DFT results

r2SCANh predicts that L12 Zr3Al has an a-axis length of 4.372 Å. Experimentally, Zr3Al (Pm-3m) has a = 4.372 Å (Cu3Au type).
DFT-PBEsol gives Ti2Ga [No. 194] an a-axis length of 4.475 Å and a lattice parameter c of 5.387 Å. As measured, it has a = 4.514 Å (B8_2 (Ni2In type)).
r2SCAN+D3 predicts that rock-salt TiC [Fm-3m] has an a-axis length of 4.309 Å. In experiments on it, a = 4.328 Å (rock-salt (B1), diffraction database reference).
DFT-PBEsol predicts that spinel Sn3N4 has an a-axis length of 9.038 Å. In the lab, it shows a = 9.037 Å (powder, neutron diffraction).
B3LYP predicts that Rh has an a-axis length of 3.844 Å. Experimentally, it has a = 3.803 Å (296 K, X-ray diffraction).
revPBE+D3 gives hcp Tb [P63/mmc] an a-axis length of 3.569 Å and a lattice parameter c of 5.600 Å. In the lab, it shows a = 3.599, c = 5.696 Å.
DFT-PBEsol gives Tl2Cd2(SO4)3 [P213] an a-axis length of 10.394 Å. Measurements on Tl2Cd2(SO4)3 (P213) find a = 10.385 Å (langbeinite).
DFT (r2SCAN) predicts that cubic BaSnO3 has an a-axis length of 4.137 Å. Experimentally, BaSnO3 (Pm-3m) has a = 4.117 Å (cubic).
DFT-PBEsol gives cubic GaV4Se8 an a-axis length of 10.053 Å. When it is measured, a = 10.135 Å (diffraction).
rVV10 predicts that NbSe3 [No. 11] has an a-axis length of 10.213 Å, a b-axis lattice constant of 3.545 Å, a lattice parameter c of 15.812 Å and a lattice parameter β of 107.67 °.
vdW-DF-cx gives KInS2 [C2/c] an a-axis length of 10.992 Å, a b-axis lattice constant of 10.994 Å, a lattice parameter c of 15.057 Å and a lattice parameter β of 100.61 °.
DFT-PBEsol predicts that MnSO4 [Cmcm] has an a-axis length of 5.280 Å, a b-axis lattice constant of 8.073 Å and a lattice parameter c of 6.750 Å. In experiments on it, a = 5.267, b = 8.046, c = 6.848 Å (diffraction, on the paper's own axes).
optB86b-vdW gives mixed-valence perovskite CsAuI3 an a-axis length of 8.216 Å and a lattice parameter c of 11.963 Å. In experiments on it, a = 8.284, c = 12.092 Å (tetragonal distorted perovskite, powder X-ray diffraction).
revTPSS predicts that rock-salt TaC [Fm-3m] has an a-axis length of 4.448 Å. Measurements on it find a = 4.453 Å (B1 (NaCl type)).
optB86b-vdW predicts that BaB6 [No. 221] has an a-axis length of 4.260 Å. Experiment gives it a = 4.268 Å (cubic hexaboride).
rVV10 gives Sr4V2O4(Se2O5)(SeO3)4 [No. 43] an a-axis length of 12.257 Å, a b-axis lattice constant of 25.229 Å and a lattice parameter c of 12.846 Å. Experimentally, it has a = 12.158, b = 25.161 Å (single crystal, 296 K, single-crystal X-ray diffraction, on the paper's own axes).
optB86b-vdW gives NaBH4 [No. 137] an a-axis length of 4.299 Å and a lattice parameter c of 5.819 Å. Experimentally, it has a = 4.332, c = 5.869 Å (10 K, neutron powder diffraction).
revPBE gives delta3-MoN an a-axis length of 5.767 Å and a lattice parameter c of 5.679 Å. Measurements on it find a = 5.725, c = 5.608 Å (hexagonal, N superlattice).
AM05 gives CaZn2N2 [No. 164] an a-axis length of 3.426 Å and a lattice parameter c of 5.944 Å. Experiment gives CaZn2N2 (P-3m1) a = 3.464, c = 6.01 Å (powder X-ray diffraction).
PBE0 gives corundum-type Ti2O3 [R-3c] an a-axis length of 5.194 Å and a lattice parameter c of 13.529 Å. Experimentally, it has a = 5.149, c = 13.642 Å (corundum, 298 K).
r2SCAN0 predicts that Ta3N5 [Cmcm] has an a-axis length of 3.852 Å, a b-axis lattice constant of 10.224 Å and a lattice parameter c of 10.258 Å. Experimentally, it has a = 3.893, b = 10.264, c = 10.264 Å (diffraction, on the paper's own axes).
rev-vdW-DF2 gives Ba3Ho2P4S16 [No. 60] an a-axis length of 19.030 Å, a b-axis lattice constant of 10.220 Å and a lattice parameter c of 12.572 Å. As measured, it has a = 19.088, b = 10.248, c = 12.565 Å (293 K, diffraction, on the paper's own axes).
vdW-DF-cx gives D022 NbAl3 [No. 139] an a-axis length of 3.835 Å and a lattice parameter c of 8.591 Å. In the lab, it shows a = 3.848, c = 8.615 Å (tetragonal).
optB88-vdW gives Ru3Sn7 [No. 229] an a-axis length of 9.480 Å. Experiment gives it a = 9.35 Å (D8f).